{"formula": "ordered Hf₀.₅Zr₀.₅Fe₂", "sg": "F4̄3m", "case": "in the unit cell of HfFe₄Pd", "xc": "PET-OMat-S (machine-learned potential)", "polycrystalline longitudinal sound velocity [km/s]": 4.426, "transverse wave speed c_T in a polycrystalline solid [km/s]": 2.622, "elastic Debye temperature θ_D [K]": 363.2}
{"formula": "trititanium aluminide (Ti₃Al)", "sg": "Pm3̄n", "xc": "PET-OMat-S (machine-learned potential)", "polycrystalline longitudinal sound velocity [km/s]": 6.143, "transverse wave speed c_T in a polycrystalline solid [km/s]": 3.114, "elastic Debye temperature θ_D [K]": 405.9, "experimental value": "Ti0.75Al0.25 (alloy, α2): Debye temperature = 495 K (calorimetric, low-temperature calorimetry)"}
{"formula": "AlYMg₂", "sg": "Fm3̄m", "xc": "PET-OMAD-S (machine-learned potential)", "polycrystalline longitudinal sound velocity [km/s]": 4.616, "transverse wave speed c_T in a polycrystalline solid [km/s]": 2.204, "elastic Debye temperature θ_D [K]": 264.7}
{"formula": "zinc ferrite (ZnFe₂O₄)", "sg": "Imma", "xc": "PBEsol", "polycrystalline longitudinal sound velocity [km/s]": 6.777, "transverse wave speed c_T in a polycrystalline solid [km/s]": 3.270, "elastic Debye temperature θ_D [K]": 503.6, "experimental value": "ZnFe2O4 (Fd-3m): longitudinal speed of sound = 6.918 km/s (single crystal, Hill average of ultrasonic elastic constants of Watanabe et al.), transverse speed of sound = 3.743 km/s (Hill average of ultrasonic elastic constants of Li et al.), Debye temperature = 565.6 K (from elastic constants, from ultrasonic elastic constants of Li et al.)"}
{"formula": "V₂GaS₄", "sg": "Fd3̄m", "xc": "MACE-MPA-0 (machine-learned potential)", "remark": "not the ground state", "polycrystalline longitudinal sound velocity [km/s]": 5.720, "transverse wave speed c_T in a polycrystalline solid [km/s]": 2.966, "elastic Debye temperature θ_D [K]": 375.5}
{"formula": "CrRuFeGa", "sg": "F4̄3m", "xc": "PET-OMat-S (machine-learned potential)", "polycrystalline longitudinal sound velocity [km/s]": 5.733, "transverse wave speed c_T in a polycrystalline solid [km/s]": 2.996, "elastic Debye temperature θ_D [K]": 429.6}
{"formula": "plutonium monosulfide (PuS)", "sg": "Pm3̄m", "xc": "SevenNet-l3i5 (machine-learned potential)", "polycrystalline longitudinal sound velocity [km/s]": 2.747, "transverse wave speed c_T in a polycrystalline solid [km/s]": 1.536, "elastic Debye temperature θ_D [K]": 182.4}
{"formula": "TaMnPtRh", "sg": "I-4m2", "xc": "r2SCAN", "polycrystalline longitudinal sound velocity [km/s]": 4.739, "transverse wave speed c_T in a polycrystalline solid [km/s]": 2.437, "elastic Debye temperature θ_D [K]": 328.8}